Calculated properties

Cl$_{2}$Pb (No. 186)
functional: LDA
remark: doubtful: it relaxed to a cell whose proportions differ from the given one's by over 8%
atomic volume: 27.2 Å3/atom
measured: Cl2Pb (Pnma): volume 25.91 Å³/atom (diffraction)

Sb$_{2}$TaW (No. 187)
functional: rSCAN
atomic volume: 20.3 Å3/atom